clausthalite (PbSe), on the r2SCAN+rVV10 structure
functional: G0W0@r2SCAN, plus r2SCAN's shift by spin-orbit coupling
computed band gap: 0.32 eV
experiment: band gap 0.26 eV (rocksalt, direct)

Al2O12W3 (space group Pbcn, No. 60)
functional: rev-vdW-DF2
computed band gap: 4.46 eV

Ba5In4S7Te4 (space group Imm2, No. 44)
functional: LAK
computed band gap: 1.81 eV
experiment: band gap 2.13 eV (optical absorption edge)

layered perovskite O4RuSr2
functional: revPBE+D3
computed band gap: 0.00 eV